Computed values

Crystal & Symmetry & Case & Method & Result & experimental value \\
\hline
MgHgSn2As2P2 & C2 & - & DFT (r2SCAN) & density 5.269 g/cm³; mean distance to the nearest neighbour 2.560 Å; lattice constant a 8.476 Å; lattice constant b 11.78 Å; lattice constant c 5.964 Å; β of the conventional cell 134.5 ° & - \\
Hf4AgSnN2 & P-6m2 & - & DFT (r2SCAN) & density 12.33 g/cm³; mean distance to the nearest neighbour 2.431 Å; lattice constant a 3.236 Å; lattice constant c 14.38 Å; mean distance from the Ag site to its 12 nearest neighbours 3.105 Å & - \\
HfGe & Pnma & - & DFT (r2SCAN) & density 11.48 g/cm³; mean distance to the nearest neighbour 2.683 Å; lattice constant a 6.957 Å; lattice constant b 3.921 Å; lattice constant c 5.326 Å; mean distance from the Hf site to its 7 nearest neighbours 2.800 Å & a = 7.066 Å (polycrystal, powder X-ray diffraction, on the paper's own axes) \\
CaInAlCl6 & P312 & - & DFT (r2SCAN) & density 2.486 g/cm³; mean distance to the nearest neighbour 2.482 Å; lattice constant a 6.691 Å; lattice constant c 6.799 Å; mean distance from Cl to its nearest neighbour 2.345 Å & - \\
K2ScInO4 & P2/m & - & DFT (r2SCAN) & density 4.448 g/cm³; mean distance to the nearest neighbour 2.304 Å; lattice constant a 5.658 Å; lattice constant b 3.256 Å; lattice constant c 6.411 Å; β of the conventional cell 107.3 ° & - \\
Ta8Si3C & P-3m1 & - & DFT (r2SCAN) & density 12.82 g/cm³; mean distance to the nearest neighbour 2.372 Å; lattice constant a 6.688 Å; lattice constant c 5.163 Å; mean distance from C to its 6 nearest neighbours 2.295 Å; mean distance from Si to its 6 nearest neighbours 2.478 Å & - \\
A15 Nb3Ir & - & - & DFT (r2SCAN) & density 11.46 g/cm³; mean distance to the nearest neighbour 2.650 Å; lattice constant a 5.148 Å; mean distance from Ir to its 12 nearest neighbours 2.878 Å & density 11.52 g/cm³, a = 5.135 Å (experimental value quoted from ICSD 640833) \\
AgRhPt2Al4 & P4mm & - & DFT (r2SCAN) & density 10.12 g/cm³; mean distance to the nearest neighbour 2.636 Å; lattice constant a 3.100 Å; lattice constant c 12.10 Å; mean distance from the Ag site to its 8 nearest neighbours 2.773 Å & - \\
VW & Cmme & - & DFT (r2SCAN) & density 13.28 g/cm³; mean distance to the nearest neighbour 2.583 Å; lattice constant a 3.111 Å; lattice constant b 4.428 Å; lattice constant c 8.524 Å; mean distance from the V site to its 14 nearest neighbours 2.820 Å & - \\
Zr2AgCu & P4mm & - & DFT (r2SCAN) & density 7.862 g/cm³; mean distance to the nearest neighbour 2.818 Å; lattice constant a 3.384 Å; lattice constant c 6.527 Å; mean distance from the Zr site to its 14 nearest neighbours 3.139 Å & - \\
Sc2TiZn & P4/mmm & - & DFT (r2SCAN) & density 4.293 g/cm³; mean distance to the nearest neighbour 2.942 Å; lattice constant a 3.161 Å; lattice constant c 7.863 Å; mean distance from the Ti site to its 12 nearest neighbours 3.087 Å & - \\
InBiS3 & Pnma & - & DFT (r2SCAN) & density 5.686 g/cm³; mean distance to the nearest neighbour 2.607 Å; lattice constant a 9.433 Å; lattice constant b 3.927 Å; lattice constant c 13.25 Å; mean distance from Bi to its 3 nearest neighbours 2.661 Å & InBiS3 (Pnma): a = 9.927, b = 3.889, c = 13.222 Å (film, 500 nm, X-ray diffraction, on the paper's own axes) \\
ReRh3 & P63/mmc & - & DFT (r2SCAN) & density 14.83 g/cm³; mean distance to the nearest neighbour 2.660 Å; lattice constant a 5.443 Å; lattice constant c 4.319 Å; mean distance from the Re site to its 12 nearest neighbours 2.691 Å & - \\
Ru2Rh & I4/mmm & - & DFT (r2SCAN) & density 12.42 g/cm³; mean distance to the nearest neighbour 2.643 Å; lattice constant a 2.677 Å; lattice constant c 11.38 Å; mean distance from the Rh site to its 12 nearest neighbours 2.697 Å & - \\
Nb3CuN & Pm-3m & - & DFT (r2SCAN) & density 8.015 g/cm³; mean distance to the nearest neighbour 2.271 Å; lattice constant a 4.195 Å; mean distance from the Cu site to its 12 nearest neighbours 2.966 Å & - \\
Mg2SiGe2 & Cm & - & DFT (PBEsol) & density 3.539 g/cm³; mean distance to the nearest neighbour 2.553 Å; lattice constant a 20.54 Å; lattice constant b 3.757 Å; lattice constant c 5.416 Å; β of the conventional cell 94.66 ° & - \\
ordered CdSe0.5S0.5 & P3m1 & 2/2 SL & DFT (r2SCAN) & density 5.146 g/cm³; mean distance to the nearest neighbour 2.583 Å; lattice constant a 4.251 Å; lattice constant c 13.85 Å; mean distance from S to its 4 nearest neighbours 2.566 Å; mean distance from Se to its 4 nearest neighbours 2.638 Å & - \\
In4LiI5 & R-3m & - & DFT (r2SCAN) & density 4.650 g/cm³; mean distance to the nearest neighbour 3.372 Å; lattice constant a 4.710 Å; lattice constant c 61.39 Å; mean distance from the In site to its 6 nearest neighbours 3.471 Å & - \\
Cd3HgBe2Te6 & P3m1 & - & hybrid DFT (HSE06) & density 5.922 g/cm³; mean distance to the nearest neighbour 2.639 Å; lattice constant a 4.411 Å; lattice constant c 21.99 Å; mean distance from the Be site to its 4 nearest neighbours 2.583 Å & - \\
TiMoCN & Pmm2 & - & DFT (r2SCAN) & density 6.929 g/cm³; mean distance to the nearest neighbour 2.152 Å; lattice constant a 2.765 Å; lattice constant b 2.918 Å; lattice constant c 5.045 Å; mean distance from the Mo site to its 6 nearest neighbours 2.167 Å & - \\
NbTiMo4 & Cmmm & - & DFT (r2SCAN) & density 9.072 g/cm³; mean distance to the nearest neighbour 2.715 Å; lattice constant a 4.469 Å; lattice constant b 9.609 Å; lattice constant c 4.471 Å; mean distance from the Ti site to its 8 nearest neighbours 2.780 Å & - \\
IrAu3 & Pm-3m & - & DFT (r2SCAN) & density 19.60 g/cm³; mean distance to the nearest neighbour 2.862 Å; lattice constant a 4.048 Å; mean distance from the Au site to its 12 nearest neighbours 2.862 Å & - \\
SrCdZn2In & Imm2 & - & DFT (r2SCAN) & density 6.263 g/cm³; mean distance to the nearest neighbour 2.818 Å; lattice constant a 4.490 Å; lattice constant b 4.517 Å; lattice constant c 11.65 Å; mean distance from the Cd site to its 5 nearest neighbours 2.809 Å & - \\
ZrCoAs & F-43m & +1.2% biaxial strain parallel to (001) & DFT (r2SCAN) & density 7.524 g/cm³; mean distance to the nearest neighbour 2.527 Å; shortest distance from Zr to its first shell of neighbours 2.527 Å; longest distance from Zr to its first shell of neighbours 2.527 Å; strain normal to the (001) plane -0.752 % & - \\
Sr2MgAl & P4mm & - & DFT (PBEsol) & density 2.799 g/cm³; mean distance to the nearest neighbour 3.256 Å; lattice constant a 3.812 Å; lattice constant c 9.246 Å; mean distance from the Mg site to its 13 nearest neighbours 3.461 Å & - \\
BaPt4Cd & F-43m & +2% biaxial strain parallel to (001) & DFT (r2SCAN) & density 14.33 g/cm³; mean distance to the nearest neighbour 2.869 Å; shortest distance from Ba to its first shell of neighbours 3.198 Å; longest distance from Ba to its first shell of neighbours 3.386 Å; strain normal to the (001) plane -2.307 % & - \\
In7Sb2 & P-31m & - & DFT (PBEsol) & density 7.429 g/cm³; mean distance to the nearest neighbour 3.241 Å; lattice constant a 5.622 Å; lattice constant c 8.551 Å; mean distance from the Sb site to its 12 nearest neighbours 3.321 Å & - \\
MgO2 & Immm & - & DFT (r2SCAN) & density 3.287 g/cm³; mean distance to the nearest neighbour 1.694 Å; lattice constant a 3.485 Å; lattice constant b 3.865 Å; lattice constant c 4.224 Å; mean distance from the Mg site to its 8 nearest neighbours 2.174 Å & MgO2 (Pa-3): density 3.3 g/cm³ \\
Y2ZnCo3 & R-3m & - & DFT (PBEsol) & density 7.652 g/cm³; mean distance to the nearest neighbour 2.647 Å; lattice constant a 5.103 Å; lattice constant c 12.12 Å; mean distance from the Co site to its 6 nearest neighbours 2.534 Å & - \\
InSH & P-6m2 & - & DFT (r2SCAN) & density 5.640 g/cm³; mean distance to the nearest neighbour 2.343 Å; lattice constant a 3.632 Å; lattice constant c 3.811 Å; mean distance from the In site to its 3 nearest neighbours 2.097 Å & - \\
In2S2Te & I41md & - & DFT (r2SCAN) & density 4.343 g/cm³; mean distance to the nearest neighbour 2.533 Å; lattice constant a 7.625 Å; lattice constant c 11.08 Å; mean distance from In to its 4 nearest neighbours 2.576 Å & - \\
NaBe4As3 & P4/mmm & - & DFT (r2SCAN) & density 3.599 g/cm³; mean distance to the nearest neighbour 2.395 Å; lattice constant a 3.726 Å; lattice constant c 9.434 Å; mean distance from the Na site to its 20 nearest neighbours 3.557 Å & - \\